Computed values

When InGa5NP4As (R3) is calculated with MACE-MPA-0+D3(BJ) (machine-learned potential), the average volume per atom is 19.7 Å^3/atom.

When ZnGePAs (R3m) is calculated with PBEsol, the average volume per atom is 21.1 Å^3/atom.

We ran r2SCAN on Ca2GaSbO6 (I4/m) and found that its average volume per atom is 11.5 Å^3/atom.

We ran HSE06 on hexagonal Ni2Y2Te (#187) (ε_biax = -2% in the (0001) plane) and found that its average volume per atom is 21.9 Å^3/atom.

We ran r2SCAN+SOC on rhombohedral Na3Cs3As2 (#166) and found that its average volume per atom is 40.8 Å^3/atom.

We ran r2SCAN on orthorhombic NiCuAg8 (#65) (ε_biax = +1.5% in the (001) plane) and found that its average volume per atom is 16.1 Å^3/atom.

When tetragonal MgPb4S3Se2 (#107) is calculated with PET-OMat-S (machine-learned potential), the average volume per atom is 26.8 Å^3/atom.

We ran AM05 on tetragonal Sc4In2YLaTe4 (#107) and found that its average volume per atom is 26.2 Å^3/atom.

We ran WC on tetragonal Pd5YSi (#123) and found that its average volume per atom is 16.1 Å^3/atom.

We ran PBEsol on monoclinic BiPbZnSb (#9) and found that its average volume per atom is 33.8 Å^3/atom.

When HgZnSn2Bi4 (I-4) is calculated with HSE06, the average volume per atom is 36.5 Å^3/atom.

We ran PBEsol on trigonal Ta3C2 (#164) and found that its average volume per atom is 12.6 Å^3/atom.

We ran optPBE-vdW on tetragonal ZrHfGe2As2 (#99) and found that its average volume per atom is 19.2 Å^3/atom.

We ran LDA on monoclinic SnGeSi8 (#8) and found that its average volume per atom is 20.9 Å^3/atom.

When cubic IrSrCsH6 (#216) is calculated with PET-OMat-S+D3(BJ) (machine-learned potential), the average volume per atom is 14.8 Å^3/atom.

We ran SOGGA11 on rhombohedral CaBa (#166) and found that its average volume per atom is 63.4 Å^3/atom.

When tetragonal HgCdBe2Se4 (#82) is calculated with PBEsol+SOC, the average volume per atom is 21.7 Å^3/atom.

We ran r2SCAN0 on trigonal Zn3SSe2 (#157) and found that its average volume per atom is 21.6 Å^3/atom.

When L21 AlRu2Nb (ε_biax = +1.5% in the (001) plane) is calculated with r2SCAN, the average volume per atom is 14.9 Å^3/atom. When unstrained AlRu2Nb (Fm-3m) is measured, the volume is 14.43 Å³/atom (diffraction).

When hexagonal TiScB4 (#191) (2/2 SL) is calculated with r2SCAN, the average volume per atom is 9.2 Å^3/atom.

We ran r2SCAN on monoclinic In2Ag2Se3Te (#5) and found that its average volume per atom is 29.5 Å^3/atom.

We ran HSE06 on orthorhombic CdPb3TeS3 (#47) and found that its average volume per atom is 27.3 Å^3/atom.

We ran AM05 on tetragonal TaNaKRbSe4 (#82) and found that its average volume per atom is 34.6 Å^3/atom.

We ran PET-MAD-S 1.6 (machine-learned potential) on hexagonal Zn2CuLi (#194) and found that its average volume per atom is 14.4 Å^3/atom.

When orthorhombic MoVTi2N2 (#44) is calculated with PBEsol, the average volume per atom is 11.7 Å^3/atom.

When hexagonal mercury(II) oxide is calculated with r2SCAN+D4, the average volume per atom is 16.4 Å^3/atom. Measurements on HgO (Imm2) find a volume of 16.13 Å³/atom (diffraction).

When BaAlSnH (P3m1) is calculated with PBEsol+D3(BJ), the average volume per atom is 22.4 Å^3/atom.

We ran MACE-MPA-0 (machine-learned potential) on CuCNS (P63mc) and found that its average volume per atom is 17.9 Å^3/atom. Experimentally, CuCNS (Pbca) has a volume of 16.53 Å³/atom (diffraction).

We ran PET-OMat-S+D3(BJ) (machine-learned potential) on trigonal AlBN2 (#156) and found that its average volume per atom is 8.2 Å^3/atom.

We ran rev-vdW-DF2 on tetragonal AgPd3Hf2 (#99) and found that its average volume per atom is 17.3 Å^3/atom.

When orthorhombic AuAg2 (#63) is calculated with HSE06, the average volume per atom is 17.7 Å^3/atom.

We ran MACE-MPA-0 (machine-learned potential) on Ti4ZnInO2 (P-6m2) and found that its average volume per atom is 13.7 Å^3/atom.